{"formula": "Sb2CrO2S3", "sg": "I4/mmm, #139", "case": "spins ferromagnetic", "xc": "HSE06", "remark": "doubtful: it includes the strain energy of another functional's geometry", "formation energy [eV/atom]": -0.63}
{"formula": "TiPd intermetallic", "sg": "P4/nmm, #129", "xc": "EAM (force field)", "shear modulus (Hill average) [GPa]": 28.38, "Young's modulus (Hill average) [GPa]": 79.59, "elastic constant C11 [GPa]": 140.0, "elastic constant C12 [GPa]": 136.4, "elastic constant C13 [GPa]": 131.4, "elastic constant C33 [GPa]": 144.3}
{"formula": "LaAuO3 (lanthanum gold oxide)", "sg": "Ama2, #40", "case": "on the lattice of LaCuO3", "xc": "HSE06+BSE", "remark": "doubtful", "binding energy of the lowest direct exciton [eV]": 1.166, "energy of the lowest bright exciton [eV]": 3.219}
{"formula": "ordered Ta0.75Nb0.25Ru", "sg": "I4/mmm, #139", "case": "-1.6% uniaxial strain along [110]", "xc": "r2SCAN", "mean transverse strain [%]": 0.445}
{"formula": "MgCd3SeTe3", "sg": "P3m1", "case": "-1.2% biaxial strain in the (0001) plane", "xc": "HSEsol", "computed band gap [eV]": 1.27}
{"formula": "Rh7Al", "sg": "Fm-3m", "case": "-1.5% biaxial strain in the (001) plane", "xc": "PBEsol", "density of states within about 0.2 eV of the Fermi level [states/eV per atom]": 0.948, "energy relative to the unstrained cell [meV/atom]": 8.674, "mean in-plane stress, positive in tension [GPa]": -6.821}
{"formula": "CdI2-type NiO2", "case": "+2.25% shear strain between [11-20] and [1-100]", "xc": "r2SCAN+rVV10", "remark": "doubtful", "mean electron effective mass [m_e]": 0.76}
{"formula": "NiPtSe2 (nickel platinum selenide)", "sg": "Pnnm, #58", "xc": "MACE-MPA-0 (machine-learned potential)", "remark": "doubtful: it relaxed to a cell whose proportions differ from the given one's by over 8%", "lowest optical phonon at the zone centre (negative if imaginary) [cm⁻¹]": -70.57}
{"formula": "PoSe2", "sg": "R-3m, #166", "xc": "rev-vdW-DF2", "shear modulus (Hill average) [GPa]": 15.31, "Young's modulus (Hill average) [GPa]": 39.07, "elastic constant C11 [GPa]": 70.62, "elastic constant C12 [GPa]": 21.83, "elastic constant C13 [GPa]": 16.19}
{"formula": "NiAl4 intermetallic", "sg": "I4/m, #87", "xc": "PBEsol+DMFT", "largest lasting moment of a d shell in the paramagnet [μB]": 0.055, "largest instantaneous moment of a d shell [μB]": 0.988, "mass enhancement of the quasiparticles": 1.103}
{"formula": "MnTl2GeTe4", "sg": "I-42m, #121", "xc": "PBEsol", "net magnetic moment [μB/atom]": 0.00}
{"formula": "Cs2PdH6 (cesium palladium hydride)", "sg": "Fm-3m, #225", "xc": "PBEsol", "computed smallest direct gap [eV]": 3.336}
{"formula": "Mg2Fe3Al intermetallic", "sg": "R-3m, #166", "xc": "r2SCAN", "remark": "doubtful", "orbital moment of the most magnetic element [μB]": 0.051}
{"formula": "CF4", "sg": "Cmc21", "case": "at 2 GPa", "xc": "rev-vdW-DF2", "volume [Å³/atom]": 11.2, "experimental value": "CF4 (C2/c) at ambient pressure: volume 13.28 Å³/atom (diffraction)"}
{"formula": "HfZrSn2S8", "sg": "P2/m", "xc": "TPSS", "computed band gap [eV]": 0.33}
{"formula": "MgGeF6", "sg": "P-31c, #163", "case": "on the lattice of MgTiF6", "xc": "HSE06+BSE", "binding energy of the lowest direct exciton [eV]": 2.629, "energy of the lowest bright exciton [eV]": 6.152, "onset of strong absorption (10 per μm) [eV]": 6.046, "reflectance at 589 nm [%]": 3.694, "refractive index at 589 nm": 1.476}
{"formula": "Cd4SSe2Te", "sg": "R3m, #160", "xc": "PET-MAD-S 1.6 (machine-learned potential)", "bulk modulus [GPa]": 63}
{"formula": "SrO2 (strontium oxide)", "sg": "Pa-3, #205", "xc": "TM", "formation energy [eV/atom]": -1.93, "experimental value": "SrO2 (tetragonal, I4/mmm): formation enthalpy -633.5 kJ/mol (298 K)"}
{"formula": "LaNi4Si", "sg": "Cmmm", "xc": "HSE06", "computed band gap [eV]": 0.00}
{"formula": "NbPd", "sg": "P4/mmm", "xc": "LAK", "formation energy [eV/atom]": -0.20}
{"formula": "Hf3S4SeTe", "sg": "P3m1, #156", "xc": "rev-vdW-DF2", "volume [Å³/atom]": 23.6}
{"formula": "Au4Ge (gold germanide)", "sg": "P4/nbm, #125", "xc": "r2SCAN", "remark": "doubtful: two programs disagree under PBEsol", "lattice constant a [Å]": 5.596}
{"formula": "Zr4IrRh3As4 (zirconium iridium rhodium arsenide)", "sg": "P-43m, #215", "xc": "PET-OMAD-S+D3(BJ) (machine-learned potential)", "volume [Å³/atom]": 17.9}
{"formula": "CoPtSe4 (cobalt platinum selenide)", "sg": "C2/m, #12", "xc": "r2SCAN+rVV10", "computed band gap [eV]": 0.00}